{"compound": "rhombohedral ordered In₀.₅Ga₀.₅Se", "space_group": "No. 160", "system": "2D sheet, 1 ML", "method": "BLYP+D3(BJ)", "remark": "doubtful", "ionization energy [eV]": 5.74}
{"compound": "GaSe", "system": "2D sheet", "method": "HSE06+D3(BJ)", "ionization energy [eV]": 6.06}
{"compound": "trigonal BaHfS₃", "space_group": "No. 156", "system": "(11-20)-oriented surface, thickness t = 6.7 Å", "method": "GGA-PBE", "ionization energy [eV]": 5.41}
{"compound": "GeTiO3", "system": "Sb substituting for Ge in a sheet, 16.7% Sb", "method": "DFT-LDA", "remark": "doubtful", "ionization energy [eV]": 3.77}
{"compound": "orthorhombic ZnGeN₂", "system": "(010)-oriented surface, thickness t = 6.4 Å", "method": "GGA-PBEsol", "ionization energy [eV]": 6.01}
{"compound": "rhombohedral ZnCl₂", "space_group": "No. 166", "system": "2D sheet, 2L", "method": "HSE06@PBE", "ionization energy [eV]": 8.89}
{"compound": "trigonal ordered In₀.₂₅Al₀.₇₅N", "space_group": "No. 156", "system": "(11-20)-oriented surface, thickness t = 8.0 Å", "method": "r²SCAN+D4", "ionization energy [eV]": 5.50}
{"compound": "rhombohedral Sb2Se3", "space_group": "R-3m", "system": "sheet, 1 layer", "experiment": "Sb2Se3 (orthorhombic, Pbnm setting, Pnma): ionisation energy = 5.13 eV ((100) face, XPS valence band edge and secondary electron cut-off)", "method": "PBE+D3", "ionization energy [eV]": 5.46}